DFT results

At the rev-vdW-DF2 level, MnSnS3 (space group P2_1/m, monoclinic) (spins alternating (010) planes) shows a largest spin moment on one atom of 3.519 μB and an energy relative to the ferromagnetic start of -94.47 meV per Mn atom. At the DFT (PBEsol) level, Mn4Fe3Pt (space group Fmmm, orthorhombic) (on the lattice of Mn4Fe3Ni) shows a density of states within about 0.2 eV of the Fermi level of 1.350 states/eV per atom, a spin polarisation near the Fermi level of 37.42 % and a largest spin moment on one atom of 2.190 μB. According to r2SCAN meta-GGA, WO3 (space group P-42_1m, tetragonal) (+1.5% shear strain between [110] and [001]) has a mean electron effective mass of 0.37 electron masses. In experiments on unstrained WO3 (P21/c), the electron mass is 0.9 m_e (298 K, approximate value). At the rSCAN level, K2MnF5 (space group P4/mmm, tetragonal) (remark: not the ground state; doubtful: it includes the strain energy of another functional's geometry) shows a formation energy of -3.0 eV per atom. At the DFT (PBEsol) level, Nb3Au5 (space group P4/mmm, tetragonal) shows a volume of 17 Å³ per atom. At the optB86b-vdW level, AgGaSe2 (space group P-4m2, tetragonal) shows a volume of 25 Å³ per atom. When AgGaSe2 (I-42d) is measured, the volume is 24.26 Å³/atom (diffraction). At the rigid-ion Morse (force field) level, scheelite-type ZrGeO4 (-1.5% biaxial strain in the (001) plane, other dimensions held) shows an energy relative to the unstrained cell of 10.63 meV/atom and a mean in-plane stress, positive in tension of -11.19 GPa. At the PET-OMat-S (machine-learned potential) level, Ti5MnRh4 (space group P4/mmm, tetragonal) shows a formation energy of -0.7 eV per atom. At the BEEF-vdW level, Ni3CuIn2 (space group P3m1, trigonal) (on the lattice of Au3CuIn2) (remark: doubtful: a control may not isolate what it is meant to, or may not be quite as described) shows a net magnetic moment of 0.0 μB per atom. At the r2SCAN meta-GGA level, AgZn2GaO4 (space group C2, monoclinic) shows a median energy of the optical transitions of 6.042 eV and an energy relative to the I-42m order of 16.77 meV/atom. At the rev-vdW-DF2 level, Pb3Cd2S5 (space group R3m, rhombohedral) shows a hole mass (harmonic mean over directions) of 0.819 m_e. According to r2SCAN+D3(BJ), Ta3SBr7 (space group Cm, monoclinic) (-3% uniaxial strain along [010]) has a median energy of the optical transitions of 5.304 eV, an energy relative to the unstrained cell of 8.024 meV/atom and a uniaxial stress, positive in tension of -3.462 GPa. At the PET-MAD-S 1.6 (machine-learned potential) level, InGa3PSb3 (space group Amm2, orthorhombic) (-3% biaxial strain in the (100) plane) shows an energy relative to the unstrained cell of 17.83 meV/atom and a mean in-plane stress, positive in tension of -3.544 GPa. According to r2SCAN meta-GGA, YS2 (space group P2_1/c, monoclinic) has a formation energy of -2.0 eV per atom. According to r2SCAN meta-GGA, SrAg2SiO3Se (space group P1, triclinic) has a calculated smallest direct gap of 1.416 eV. According to MACE-MPA-0 (machine-learned potential), bcc Si (space group Im-3m) has a volume of 14 Å³ per atom. Experimentally, Si (Fd-3m) has a volume of 20.02 Å³/atom (300 K, diffraction). According to PET-OMat-S (machine-learned potential), Ca2Au4AgSn3 (space group P-4m2) has a formation energy of -0.5 eV per atom. According to PBE+U, CsCoCrO4 (space group Pmmn) has a volume of 15 Å³ per atom. At the DFT-LDA level, Sr3ZnO4 (space group Amm2) (remark: doubtful) shows a hole mass (harmonic mean over directions) of 3.643 m_e. According to PET-MAD-S 1.6 (machine-learned potential), Ti3MoC3N (space group R3m, rhombohedral) (-2.25% biaxial strain in the (10-10) plane) has an energy relative to the unstrained cell of 16.63 meV/atom and a mean in-plane stress, positive in tension of -12.13 GPa. At the Stillinger-Weber (force field) level, ordered Cd0.5Zn0.5S (space group P3m1, trigonal) (+1% biaxial strain in the (0001) plane) shows a volume of 22 Å³ per atom. According to HSE06 hybrid DFT, RbKNaSb (space group P-6m2, hexagonal) has a calculated smallest direct gap of 0.864 eV. At the r2SCAN+D3(BJ) level, C7H3F2As (space group P2_1/m, monoclinic) (remark: doubtful: two programs disagree under rVV10) shows a β of the conventional cell of 90.94 °. At the DFT (PBEsol) level, MgP2O6 (space group P-31m) shows a volume of 9 Å³ per atom. According to r2SCAN meta-GGA, Sr2ScO3F (space group P4/nmm, tetragonal) has a mean electron effective mass of 0.49 electron masses. At the PET-MAD-S 1.6+D3(BJ) (machine-learned potential) level, HRhS2 (space group Pmn2_1, orthorhombic) shows a bulk modulus of 43 GPa. According to HSEsol, Fr3HI2 (space group P-3m1) has a volume of 50 Å³ per atom. According to PET-MAD-S 1.6 (machine-learned potential), La4WAs2Te (space group P2/m, monoclinic) has a lowest optical phonon at the zone centre (negative if imaginary) of -55.76 cm⁻¹. According to DFT (PBEsol), CoNi5O8 (space group F-43m, cubic) (+2% biaxial strain in the (111) plane) (remark: doubtful) has a volume of 9 Å³ per atom. At the LMBJ level, Na2InGaSe4 (space group Amm2, orthorhombic) (remark: doubtful) shows a hole mass (harmonic mean over directions) of 1.605 m_e. At the DFT (PBEsol) level, Mg2PbZn2Te5 (space group I-4m2, tetragonal) shows a hole mass (harmonic mean over directions) of 0.771 m_e. According to RPA@PBEsol, CrMo2C2 (space group R-3m) (remark: doubtful: it includes the strain energy of another functional's geometry) has a formation energy of 0.0 eV per atom.